DFT results

| formula | symmetry | system | experimental value | method | remark | result |
|---|---|---|---|---|---|---|
| monoclinic SnGe3SeTe3 | Pm | under biaxial strain of -1% in the (001) plane | - | r2SCAN+rVV10+SOC | doubtful: the gap is so narrow that the bands may be crossed or inverted | calculated direct gap E_g,dir 0.461 eV |
| monoclinic K2GaInO4 | P2/m | - | - | G0W0+BSE | - | n_BSE(589 nm) 1.926 |
| trigonal SrBiPO6 | P312 | - | - | DFT-r2SCAN | - | static dielectric constant κ 11.7 |
| cubic Li3Tl | Fm-3m | at 4.5 GPa | - | PET-OMAD-S (machine-learned potential) | without LO-TO splitting | top zone-centre optical mode 399 cm-1 |
| orthorhombic WGe5C6 | C222 | at 3 GPa | - | DFT-PBEsol | without LO-TO splitting | top zone-centre optical mode 773 cm-1 |
| YNi2GeP | I4mm | - | - | LAK | - | DOS near E_F (about ±0.2 eV) 0.428 states/eV per atom |
| tetragonal LuScSe2 | P4/mmm | - | - | DFT-HSE06 | - | elastic tensor component C13 28.54 GPa; elastic tensor component C33 208.5 GPa; elastic tensor component C44 16.09 GPa; ν (Hill average) 0.329; polycrystalline longitudinal sound velocity 4.287 km s⁻¹; S-wave velocity of the polycrystalline material 2.164 km s⁻¹ |
| tetragonal ScNb2Mn3 | P4/mmm | - | - | PET-OMat-S (machine-learned potential) | - | elastic tensor component C44 45.12 GPa; ν (Hill average) 0.313; polycrystalline longitudinal sound velocity 5.596 km s⁻¹; S-wave velocity of the polycrystalline material 2.917 km s⁻¹; Debye temperature (elastic) 394.8 K |
| monoclinic MoGeO2 | C2/m | under biaxial strain of -1% in the (010) plane | - | DFT-r2SCAN | - | maximum first-shell bond length around molybdenum 2.100 Å; strain along the (010) plane normal 0.726 % |
| monoclinic NaCrTiS4 | Cm | at 2.5 GPa | - | DFT-HSE06 | - | max. atomic spin moment m_s 2.894 Bohr magnetons |
| A15 Ti3Pt | - | under biaxial strain of -2% in the (111) plane | unstrained Ti3Pt (A15, Pm-3n): a = 5.031 Å | DFT-r2SCAN | - | lattice parameter a 4.993 Å; D_calc 9.047 g/cm^3; mean nearest-neighbour distance 2.560 Å; shortest Pt nearest-neighbour distance 2.749 Å; maximum first-shell bond length around platinum 2.833 Å; strain along the (111) plane normal 2.195 % |
| rhombohedral La2SeF2Cl2 | R-3m | - | - | r2SCAN+D3(BJ) | - | softest optical mode frequency at q = 0 (negative if unstable) 55.74 cm-1 |
| NiIr3 | Pm-3m | - | - | DFT (LDA) | - | atomic volume 13.2 Å³/atom |
| trigonal Zn2SSe | P3m1 | - | - | OFR2 | - | calculated band gap 1.70 eV |
| orthorhombic Ta2Nb2CN | Imm2 | - | - | r2SCAN+SOC | - | DOS near E_F (about ±0.2 eV) 0.718 states/eV per atom |
| monoclinic Na4H4TeS3 | Cm | - | - | r2SCAN+D3(BJ) | - | calculated band gap 0.98 eV |
| trigonal TiZrC | P3m1 | - | - | DFT-HSE06 | - | formation energy per atom -0.68 eV per atom |
| orthorhombic In5GaP4Sb2 | C222 | uniaxially strained by +1% along [010] | - | DFT-r2SCAN | without LO-TO splitting | top zone-centre optical mode 326 cm-1 |
| orthorhombic CaLaCoNi | Amm2 | - | - | DFT-r2SCAN | - | atomic volume 22.2 Å³/atom |
| AgGa | P-6m2 | - | - | DFT-HSE06 | - | DOS near E_F (about ±0.2 eV) 0.207 states/eV per atom; average electron speed at the Fermi level 13.61 10⁵ m/s |
| rhombohedral Ge2Si3 | R-3m | - | - | BEEF-vdW | - | formation energy per atom 0.03 eV per atom |
| Ba2OsInO6 | Fm-3m | - | - | DFT-PBEsol | not the ground state | formation energy per atom -2.02 eV per atom |
| α-PbO2-type GeO2 | - | - | GeO2 (rutile, P42/mnm): band gap = 4.68 eV (10 K, optical absorption) | GW (G0W0@PBE) | - | calculated direct gap E_g,dir 3.628 eV |
| hexagonal Zr6Al2P | P-62m | - | - | PET-MAD-S 1.6 (machine-learned potential) | without LO-TO splitting | top zone-centre optical mode 345 cm-1 |
| rutile SnO2 | P42/mnm | +2.4% strain along the [100] axis, no transverse cell relaxation | - | DFT-PBEsol | - | E_strain 4.861 meV/atom; uniaxial tensile stress (negative in compression) 5.236 GPa |
| cubic ZnHfF6 | Fm-3m | - | - | PET-MAD-S 1.6 (machine-learned potential) | - | modulus of rigidity (Hill average) 32.23 GPa; Hill-averaged Young's modulus 86.02 GPa; elastic tensor component C11 187.3 GPa; elastic tensor component C12 36.39 GPa; elastic tensor component C44 16.70 GPa; ν (Hill average) 0.335 |
| NaKSeO4 | I-4 | - | - | DFT-HSE06 | - | calculated direct gap E_g,dir 5.876 eV |
| trigonal Zr2RuVN4 | P3m1 | with the lattice vectors of Zr2NbVN4 | - | DFT-HSE06 | - | DOS near E_F (about ±0.2 eV) 0.485 states/eV per atom |
| tetragonal BaAu2Te2 | I4/mmm | - | - | DFT-r2SCAN | - | calculated direct gap E_g,dir 0.548 eV |
| MgSnN2 | R3m | - | MgSnN2 (alloy, Fm-3m): band gap = 2.3 eV | r2SCANh | - | calculated direct gap E_g,dir 0.633 eV |
| orthorhombic YIrZn | Cmcm | - | - | DFT-PBEsol | without LO-TO splitting | top zone-centre optical mode 212 cm-1 |
| Ti5WCu2 | I4/mmm | - | - | DFT-PBEsol | - | formation energy per atom -0.05 eV per atom |